DFT results

We ran PBEsol on a neutral missing N atom (site 1 of 4) in alpha-N4Si3 (Si-rich environment, 28 atoms per supercell) and found that its E_f is 3.46 eV.
When Cu2MoTi (space group Pmn2_1, orthorhombic) is calculated with LDA, the calculated band gap is 0.00 eV.
We ran Stillinger-Weber (force field) on a neutral Si vacancy (site 2 of 3) in open-framework Si (Si24) (space group Cmcm) (36-atom cell, from the pure elements) and found that its E_f is 4.01 eV.
We ran PET-OMAD-S (machine-learned potential) on an isolated sheet of BiSb3Se6 and found that its enthalpy of formation is -0.27 eV/atom.
We ran PET-MAD-S 1.6 (machine-learned potential) on AlCoW (0001) (space group P3_112, trigonal) (film 10.7 angstroms in thickness) and found that its surface energy σ is 1.98 J m⁻².
We ran PBE+D3 on the (11-20) surface of GaAlO3 (space group R3c) (9.8 Å film) and found that its ionisation energy is 7.02 eV.
When a (0001) surface slab of Ag3Au (approximately 7 Å thick, with Cu on the outermost Ag sites) is calculated with PBE (remark: doubtful), the density of states within about 0.2 eV of the Fermi energy is 0.436 states/eV per atom.
We ran PBE+D3(BJ) on ordered InSe0.5S0.5 (space group P-3m1, trigonal) and found that its mean atomic volume is 27.8 Å^3/atom.
When a neutral missing Al atom (next to 4 As) in Al3As2P (space group I-4m2, tetragonal) (periodic cell with 30 atoms) is calculated with B3LYP, the calculated maximum gap around the Fermi energy is 1.320 eV, the calculated gap between the highest occupied and lowest unoccupied levels is 0.931 eV, the total spin moment per cell is 2.998 μ_B and the largest single-site spin moment (m_max) is 0.288 μ_B.
We ran PBE on Re (space group Cmcm, orthorhombic) and found that its mean atomic volume is 14.9 Å^3/atom. As measured, Re (P63/mmc) has a volume of 14.71 Å³/atom (diffraction).
We ran PBEsol on MnS (001) (space group Fm-3m, cubic) (film 9.9 angstroms in thickness) (remark: not the ground state) and found that its net magnetization is 2.13 Bohr magnetons per atom.
When BiIn2Pd2 (space group P3m1, trigonal) is calculated with r2SCAN, the lattice parameter along the a axis is 4.593 Å and the c-axis length is 11.96 Å.
When ordered W0.6Mo0.4 (space group C2/m, monoclinic) is calculated with PBEsol, the mean atomic volume is 15.5 Å^3/atom.
We ran r2SCAN+D3(BJ) on cubic spinel Ga2O4Zn and found that its mean atomic volume is 10.2 Å^3/atom.
When Fe2Ni (10-11) (space group P-3m1, trigonal) (film 4.0 angstroms in thickness) is calculated with PBE, the density of states within about 0.2 eV of the Fermi energy is 1.046 states/eV per atom, the spin polarization near the Fermi level is -71.13 % and the largest single-site spin moment (m_max) is 2.798 μ_B.
When CdCr4MgSe8 (space group F-43m, cubic) is calculated with PBEsol+U, the net magnetization is 0.86 Bohr magnetons per atom.
When the (100) surface of Ge2Si3 (space group C2/m) (9.8 Å film, hydrogen-capped) is calculated with PBE (remark: doubtful: it includes the strain energy of another functional's geometry), the surface energy γ relative to the bulk crystal and gas-phase H2 is 0.142 J m⁻².
When a neutral missing C atom (5-fold site) in C4KLa (space group C2, monoclinic) (periodic cell with 24 atoms) is calculated with HSE06@PBE, the calculated gap between the highest occupied and lowest unoccupied levels is 1.448 eV, the total spin moment per cell is 2 μ_B and the largest single-site spin moment (m_max) is 0.455 μ_B.
We ran PET-MAD-S 1.6 (machine-learned potential) on ordered Rb0.25K0.75Bi2 (space group P-4m2, tetragonal) and found that its bulk modulus B0 is 31 GPa.
When SSeSn (space group Imma, orthorhombic) is calculated with PET-OMAD-S (machine-learned potential), the mean atomic volume is 24.5 Å^3/atom.
When a neutral N interstitial in NiS (space group P-3m1) (36-atom cell) is calculated with PBEsol, the density of states within about 0.4 eV of the Fermi energy is 0.748 states/eV per atom.
We ran PBE on C-site B (site 2 of 3) in C4NbTi3 (space group Pmmm, orthorhombic) (doped with 25% boron) and found that its density of states within about 0.4 eV of the Fermi energy is 0.185 states/eV per atom.
We ran r2SCAN on a (100) surface slab of O2V (thickness t ≈ 11 Å) and found that its density of states within about 0.2 eV of the Fermi energy is 0.328 states/eV per atom, its spin polarization near the Fermi level is 100 % and its largest single-site spin moment (m_max) is 1.061 μ_B.
When Ga substituting for Sn in 1T-SnSe2 (space group P-3m1) (1 in 9) is calculated with PBE+D3(BJ), the substitution energy E_sub is 0.67 eV.